Task: estimate the BLYP result for MnFeCo2Pt2Ni2 in Pmmm (1 + 1 superlattice).
Answer: mean atomic volume 13 A^3/atom

Q: What does PET-OMAD-S (machine-learned potential) give for monoclinic ordered GaP₀.₅As₀.₂₅Sb₀.₂₅ in Cm?
A: The mean atomic volume is 23 A^3/atom.

Q: What does PBEsol give for monoclinic ZrSnS₃Te in P2₁ (4 + 4 superlattice)?
A: The mean atomic volume is 31 A^3/atom.

When BaMnO3 (P63/mmc) is measured, the volume is 13.54 Å³/atom (diffraction).
Task: estimate the r2SCAN result for 2H-BaMnO₃ in P6₃/mmc (remark: not the ground state).
Answer: mean atomic volume 14 A^3/atom

Task: estimate the optB88-vdW result for hexagonal Hf₂SO in P6̄m2.
Answer: mean atomic volume 15 A^3/atom

Q: What does PBE+D3(BJ) give for trigonal NbWSe₂S₂ in P3m1 (4 + 4 superlattice)?
A: The mean atomic volume is 19 A^3/atom.

Q: What does MACE-MPA-0+D3(BJ) (machine-learned potential) give for anti-Ruddlesden–Popper Ca₄As₂O?
A: The mean atomic volume is 22 A^3/atom.

Experiment gives NbC (Fm-3m) a volume of 11.16 Å³/atom (diffraction).
Q: What does PBE give for hexagonal niobium carbide NbC in P6̄m2?
A: The mean atomic volume is 12 A^3/atom.

Task: estimate the r2SCAN result for monoclinic sodium silver indium selenide NaAgIn₂Se₄ in Pc (2 + 2 superlattice).
Answer: mean atomic volume 29 A^3/atom

Q: What does PBEsol give for trigonal ordered Mo₀.₅W₀.₅SiC₂ in P3m1 (1 + 1 superlattice)?
A: The mean atomic volume is 12 A^3/atom.

Q: What does PBEsol give for tetragonal Al-Au compound Al₃Au in I4/mmm?
A: The mean atomic volume is 16 A^3/atom.

Q: What does PBEsol give for tetragonal sodium lanthanum tin oxide NaLaSn₂O₆ in P4/mmm?
A: The mean atomic volume is 13 A^3/atom.

Q: What does MACE-MPA-0 (machine-learned potential) give for triclinic hafnium zirconium cobalt phosphide HfZrCoP in P1̄ (2 + 2 superlattice)?
A: The mean atomic volume is 16 A^3/atom.

Q: What does PET-OMat-S (machine-learned potential) give for monoclinic Ru-Rh-Co-Ni compound RuRhCoNi in Pc (2 + 2 superlattice)?
A: The mean atomic volume is 13 A^3/atom.

Task: estimate the LDA result for hexagonal Pd-Pt-Au compound PdPtAu₂ in P6̄m2 (3 + 3 superlattice).
Answer: mean atomic volume 16 A^3/atom

Task: estimate the r2SCAN result for trigonal ordered Hf₀.₅Ti₀.₅TaNbC₃ in P3m1 (2 + 2 superlattice).
Answer: mean atomic volume 11 A^3/atom

Task: estimate the PBEsol+D3 result for tetragonal ordered InP₀.₅As₀.₅ in P4̄m2.
Answer: mean atomic volume 27 A^3/atom

Q: What does PBEsol give for monoclinic ordered In₀.₂₅Ga₀.₇₅As₀.₅P₀.₅ in Pm (2 + 2 superlattice)?
A: The mean atomic volume is 23 A^3/atom.

Q: What does MACE-MPA-0 (machine-learned potential) give for AlCNi3 in Pm-3m?
A: The mean atomic volume is 11 A^3/atom.

Task: estimate the SevenNet-l3i5 (machine-learned potential) result for tetragonal hafnium scandium nitride HfScN₂ in P4/nmm (2 + 2 superlattice).
Answer: mean atomic volume 12 A^3/atom

Q: What does PBEsol give for rhombohedral bismuth scandium aluminum oxide Bi₂ScAlO₆ in R3m (2 + 2 superlattice)?
A: The mean atomic volume is 13 A^3/atom.

Task: estimate the MACE-MPA-0+D3(BJ) (machine-learned potential) result for trigonal ordered Al₀.₅Ga₀.₅As in P3m1 (1 + 1 superlattice).
Answer: mean atomic volume 23 A^3/atom